Simulation summary

Crystal & Symmetry & Case & Method & Remark & Result & experiment \\
\hline
Si$_{4}$C$_{3}$Sn (11-20) surface & R3m & 8.3 Å thick & r2SCAN meta-GGA & - & density of states within about 0.2 eV of the Fermi level 0.206 states/eV per atom & - \\
Ir$_{2}$Pt (010) surface & Cmcm & 11.6 Å thick & HLE17 & - & density of states within about 0.2 eV of the Fermi level 1.363 states/eV per atom & - \\
Fe$_{2}$Ir (010) surface & Cmcm & 13.2 Å thick & HSE06 hybrid DFT & not the ground state & density of states within about 0.2 eV of the Fermi level 0.453 states/eV per atom; spin polarisation near the Fermi level -38.52 %; largest spin moment on one atom 3.295 μB & - \\
HfPtNiZn (100) surface & I-4m2 & 9.9 Å thick & DFT (PBEsol) & - & density of states within about 0.2 eV of the Fermi level 0.650 states/eV per atom & - \\
CeCuOS & P4/nmm & - & vdW-DF2 & - & density of states within about 0.2 eV of the Fermi level 1.234 states/eV per atom; spin polarisation near the Fermi level 97.74 %; largest spin moment on one atom 0.908 μB & - \\
TiTa & P4/mmm & - & HSE03 & - & density of states within about 0.2 eV of the Fermi level 1.517 states/eV per atom & - \\
TaCu$_{2}$Al & P4/mmm & - & DFT-LDA & - & density of states within about 0.2 eV of the Fermi level 0.497 states/eV per atom; mean Fermi velocity 5.798 10⁵ m/s & - \\
CoNi$_{2}$Cu (11-20) surface & R-3m & 3.7 Å thick & r2SCAN meta-GGA & - & density of states within about 0.2 eV of the Fermi level 0.851 states/eV per atom; spin polarisation near the Fermi level -65.28 %; largest spin moment on one atom 2.156 μB & - \\
TiGaAl (001) surface & I4$_{1}$/amd & 18.0 Å thick & DFT-LDA & - & density of states within about 0.2 eV of the Fermi level 0.442 states/eV per atom & - \\
MnNi$_{5}$ (010) surface & Cmmm & 20.9 Å thick & HSEsol & - & density of states within about 0.2 eV of the Fermi level 0.264 states/eV per atom; spin polarisation near the Fermi level -14.99 %; largest spin moment on one atom 3.828 μB & - \\
Y$_{3}$Cu$_{4}$Si$_{2}$ & C2/m & - & MS1 & - & density of states within about 0.2 eV of the Fermi level 0.404 states/eV per atom & - \\
MnCo2Al & Fm-3m & (110) surface, 6.0 Å film & PBEsol+SOC & - & density of states within about 0.2 eV of the Fermi level 1.009 states/eV per atom; largest spin moment on one atom 3.083 μB; largest orbital moment on one atom, in size 0.037 μB & - \\
LaAg$_{2}$Si$_{2}$ (100) surface & I4/mmm & 4.3 Å thick & DFT (PBEsol) & - & density of states within about 0.2 eV of the Fermi level 0.413 states/eV per atom & - \\
Co$_{5}$Cu$_{2}$ & R-3m & - & DFT (PBEsol) & - & density of states within about 0.2 eV of the Fermi level 0.900 states/eV per atom; spin polarisation near the Fermi level -63.56 %; shear modulus (Hill average) 96.88 GPa; Young's modulus (Hill average) 252.7 GPa; elastic constant C11 389.0 GPa; elastic constant C12 158.2 GPa & - \\
PuCoC$_{2}$ (010) surface & Amm2 & 9.0 Å thick & rVV10 & doubtful & density of states within about 0.2 eV of the Fermi level 1.465 states/eV per atom; spin polarisation near the Fermi level 92.17 %; largest spin moment on one atom 4.792 μB & - \\
SrCa3Zn2 & P4/mmm & (110) surface, 10.5 Å film & DFT (PBEsol) & doubtful & density of states within about 0.2 eV of the Fermi level 0.977 states/eV per atom & - \\
SrAuP (100) surface & Immm & 6.4 Å thick & r2SCAN+SOC & - & density of states within about 0.2 eV of the Fermi level 0.303 states/eV per atom & - \\
Pd$_{4}$Cu (110) surface & I4/mmm & 5.8 Å thick & DFT (PBEsol) & doubtful & density of states within about 0.2 eV of the Fermi level 1.798 states/eV per atom & - \\
hcp Co & - & - & DFT (PBEsol) & - & density of states within about 0.2 eV of the Fermi level 0.851 states/eV per atom; spin polarisation near the Fermi level -62.50 %; largest spin moment on one atom 1.552 μB; magnetocrystalline anisotropy (positive for an easy axis) -0.001 meV/atom; magnetocrystalline anisotropy per volume (positive for an easy axis) -0.008 MJ/m³; orbital moment of the most magnetic element 0.069 μB & ordered moment 1.71 μB (powder, for Co), magnetic anisotropy constant 0.4 MJ/m³ (hcp, bulk) \\
FeRhSe$_{2}$ & P-4m2 & - & rVV10 & - & density of states within about 0.2 eV of the Fermi level 0.505 states/eV per atom; mean Fermi velocity 3.616 10⁵ m/s & - \\
IrIn$_{2}$ (101) surface & I4/mcm & 12.8 Å thick & GAM & - & density of states within about 0.2 eV of the Fermi level 0.501 states/eV per atom & - \\
LaRuIn$_{4}$ (001) surface & Pmma & 14.8 Å thick & r2SCAN meta-GGA & - & density of states within about 0.2 eV of the Fermi level 0.475 states/eV per atom & - \\
PtB (10-10) surface & P-3m1 & 8.0 Å thick & MS-B86bl & - & density of states within about 0.2 eV of the Fermi level 0.323 states/eV per atom & - \\
PdPb$_{2}$ & - & (100) thin film, around 14 angstroms thick, outermost lead swapped out for tin & TM & doubtful & density of states within about 0.2 eV of the Fermi level 0.578 states/eV per atom & - \\
Sc2MnRh3 & Cmmm & - & DFT-LDA & - & density of states within about 0.2 eV of the Fermi level 0.356 states/eV per atom; spin polarisation near the Fermi level 29.16 %; largest spin moment on one atom 3.665 μB & - \\
Ti$_{6}$In$_{2}$O (10-10) surface & P-3m1 & 20.3 Å thick & DFT-LDA & - & density of states within about 0.2 eV of the Fermi level 1.231 states/eV per atom & - \\
CoCu$_{4}$Al$_{5}$ & C2/m & - & WC & - & density of states within about 0.2 eV of the Fermi level 0.332 states/eV per atom & - \\
CaYAuSn (110) surface & F-43m & 12.9 Å thick & optB88-vdW & - & density of states within about 0.2 eV of the Fermi level 0.391 states/eV per atom & - \\
Y$_{4}$Ga$_{2}$N & I4/mmm & - & DFT-LDA & - & density of states within about 0.2 eV of the Fermi level 0.547 states/eV per atom & - \\
NiV$_{2}$Se$_{6}$ & C2/m & - & HSE06+D3(BJ) & - & density of states within about 0.2 eV of the Fermi level 0.173 states/eV per atom & - \\
Mg3Ge2 & P43212 & (100) surface, 8.0 Å film & rMS-RPBEl & - & density of states within about 0.2 eV of the Fermi level 0.187 states/eV per atom & - \\
CrN & I4/m & - & SOGGA & - & density of states within about 0.2 eV of the Fermi level 0.825 states/eV per atom & - \\